Computed values

| crystal | symmetry | functional | mean atomic volume [A^3/atom] | experiment |
|---|---|---|---|---|
| Au | I4/mmm, No. 139 | r²SCAN | 17.8 | Au (Fm-3m): volume 16.88 Å³/atom (293 K, diffraction) |